DFT results

PET-MAD-S 1.6 (machine-learned potential) predicts that Zn₄PbTe₂Se₃ in Cm has a Hill-averaged shear modulus GH of 15.99 GPa, an E_VRH of 42.58 GPa, a Poisson's ratio (Hill) of 0.332, a speed of sound (longitudinal, polycrystalline) of 3.299 km/s, an isotropic aggregate VS of 1.655 km/s and an elastic Debye temperature θD of 183.5 K.

r2SCAN gives Al₂CuAgS₄ in I-42m an average volume per atom of 19.7 A^3/atom.

optPBE-vdW gives Au₂PtCa in P4/mmm a bulk modulus of 102 GPa.

HSE06 gives In₃CuAs₂S₂ in P-4m2 (constrained to the CuIn₃P₂S₂ lattice) (remark: without LO-TO splitting) a highest Γ-point phonon frequency of 320 cm⁻¹.

r2SCAN predicts that AlPtCuMg in F-43m has a λe-ph of 0.365 and a 300 K electron mean free path of 15.91 nm.

r2SCAN gives tetragonal PdO ([001] axis strained uniaxially by +1%) a mean strain normal to the load axis of -0.468 %.

HSE06+D3(BJ) gives Hf2PtS5Se in P3m1 (-1% uniaxial strain along [1-100]) a lowest zone-center optical phonon frequency (negative if imaginary) of 26.99 cm⁻¹.

mBEEF predicts that ZnCd₅S₄Se₂ in Cm (remark: doubtful: it includes the strain energy of another functional's geometry) has a formation energy from the elements of -0.74 eV/atom.

PBEsol predicts that Si3GeO8 in P1 has an average volume per atom of 15.5 A^3/atom.

HSE06+D3 gives LiH₂I in P2₁/m (remark: doubtful) a calculated electronic band gap of 5.73 eV.

HSE06 predicts that MoC in Cmcm (P = 12 GPa) has an average volume per atom of 10.3 A^3/atom.

PBEsol+SOC gives Al₃PtTi₂ in R-3m a density of states within about 0.2 eV of the Fermi energy of 0.951 states/eV per atom.

SevenNet-0+D3(BJ) (machine-learned potential) gives Bi₂In₂Se₅ in P-3m1 an average volume per atom of 26.7 A^3/atom.

optB86b-vdW predicts that MgNi₂IrB in P4/mmm has a density of states within about 0.2 eV of the Fermi energy of 0.211 states/eV per atom.

HSEsol+SOC gives RhLaTe in F-43m a calculated direct band gap of 1.375 eV.

r2SCAN gives GaZnSbTe in R3m a lowest zone-center optical phonon frequency (negative if imaginary) of 44.60 cm⁻¹, a mean κ_lat (T = 300 K) of 15.94 W/m-K, a lattice thermal conductivity κ⊥ (normal to c) at room temperature of 16.08 W/m-K, a κph ∥ c at room temperature of 15.66 W/m-K and an average lattice thermal conductivity of the isotopically pure crystal at room temperature of 16.51 W/m-K.

PET-MAD-S 1.6 (machine-learned potential) gives palmierite-type V₂Sr₃O₈ ((10-10) biaxial strain, ε = -3%) an average volume per atom of 13.6 A^3/atom. When unstrained V2Sr3O8 (R-3m) is measured, the volume is 14.10 Å³/atom (diffraction).

optB88-vdW predicts that TlKSe₂ in I4/mcm has a calculated electronic band gap of 0.86 eV.

MACE-MPA-0 (machine-learned potential) predicts that orthorhombic NiGe ((001) biaxial strain, ε∥ = -3%, ε⊥ = 0) has a lowest zone-center optical phonon frequency (negative if imaginary) of 100.7 cm⁻¹.

HSE06 predicts that GaInB₂Sb₄ in Amm2 has a lowest zone-center optical phonon frequency (negative if imaginary) of 31.63 cm⁻¹.

MACE-MPA-0 (machine-learned potential) gives Al₂Co₃Fe in P4/mmm an average volume per atom of 11.7 A^3/atom.

r2SCAN gives chalcopyrite InAgTe₂ a formation energy from the elements of -0.37 eV/atom. When it is measured, the formation enthalpy is -0.3187 eV/atom.

PBEsol gives LiNaH₂S₂ in C2 a calculated direct band gap of 3.188 eV.

SOGGA gives FeSi-type RuGe ([001] axis strained uniaxially by -2%) (remark: without LO-TO splitting) a highest Γ-point phonon frequency of 309 cm⁻¹.